Simulation summary

According to HSE06, Mn3O4 [I41/amd, #141] has a ΔE_f of -1.97 eV atom⁻¹. Experimentally, it has a formation enthalpy of -1387.8 kJ/mol, or -2.0548 eV/atom (298 K).
At the r2SCAN level, LaRhZn [Pnma, #62] shows a ratio of the DOS at E_F to the average DOS on the emptier side of 1.04 and an avg. density of states g(E) (emptier side) of 0.47 per eV per atom.
At the r2SCAN+U level, CoPt2O3 [C2, #5] shows a magnetization M of 0.25 μB/atom.
At the r2SCAN level, LiAuF4 [P42/m] shows a volume per atom of 14.5 Å3/atom. Experiment gives LiAuF4 (C2/c) a volume of 12.22 Å³/atom (diffraction).
At the r2SCAN+rVV10 level, Sb3O4F [P2/c] shows a bulk modulus of 42 GPa.
According to r2SCAN+U, CuFeO(AsO4) [C2/c, #15] has a largest local moment of 4.00 μ_B, a μ_0M of 0.00 T and an energy of the lowest non-ferromagnetic order relative to the ferromagnetic state of -52 meV per magnetic atom.
According to optB86b-vdW, RbCuSe [P63/mmc] has a volume per atom of 25.9 Å3/atom.
According to HSE06, Ba2Mn2CuAlP4 [P42/nmc, #137] has a Heyd–Scuseria–Ernzerhof (HSE06) energy gap E_g of 0.76 eV.
According to r2SCAN, ThGeSi [P-6m2, #187] has a magnetization M of 0.00 μB/atom.
At the r2SCAN level, Sr3Ca2Al6 [P-6m2] shows a magnetization M of 0.00 μB/atom.
According to r2SCAN, Na3(HSO4)(SO4)·H2O [P1, #1] has a mass per unit volume of 2.28 g/cm³, an energy relative to competing phases of 30 meV atom⁻¹ and a cohesive energy per atom of 4.09 eV atom⁻¹.
According to r2SCAN, LiB2F7 [P-1] has a mass per unit volume of 2.24 g/cm³ and a cohesive energy per atom of 5.11 eV atom⁻¹.
At the r2SCAN level, ScPtGe [Pnma, #62] shows a shear elastic modulus of 52.9 GPa and a Young's modulus of 142 GPa.
At the r2SCAN level, YNi2 [Fd-3m] shows a ΔE_f of -0.37 eV atom⁻¹.
According to HSE06, Rb2Ag2HfS4 [C222, #21] has a calculated bandgap energy of 2.92 eV.
At the r2SCAN+rVV10 level, Tl2TeCl6 [P21/c, #14] shows a ΔE_f of -1.03 eV atom⁻¹.